compound  space group  experiment  functional  formation energy from the elements [eV per atom]
WCl₄  No. 12  formation enthalpy -443 kJ/mol (298 K)  SCAN  -1.0
γ′-AlNi₃  No. 221  formation enthalpy -37.5 kcal/mol (L1_2)  r2SCAN  -0.4
HoAu3  Pmmn  -  B3LYP  -0.8
rock-salt RbH  No. 225  formation enthalpy -12 kcal/mol (rock-salt, 298 K)  MS2  -0.3
V2GeC  P63/mmc  -  LAK  -0.4
Ba3Er2P4S16  Pbcn  -  rev-vdW-DF2  -1.2
demicheleite-(Cl) (BiSCl)  -  formation enthalpy -207.5 kJ/mol (powder, 298 K, decomposition pressure measurements)  r2SCAN-L  -0.8
EuKPSe₄  No. 11  -  PBE  -1.0
AlB2-type TaB2  P6/mmm  formation enthalpy -209.3 kJ/mol (hexagonal)  PET-MAD (a learned potential that was trained on r2SCAN), at its own relaxed structure and not DFT's  -0.7
Zn₂GeO₄  No. 148  -  BLYP  -1.6
MoPt  Pmma  -  r2SCAN, corrected for spin-orbit coupling  -0.3
omeiite (OsAs2)  Pnnm  -  vdW-DF2  0.0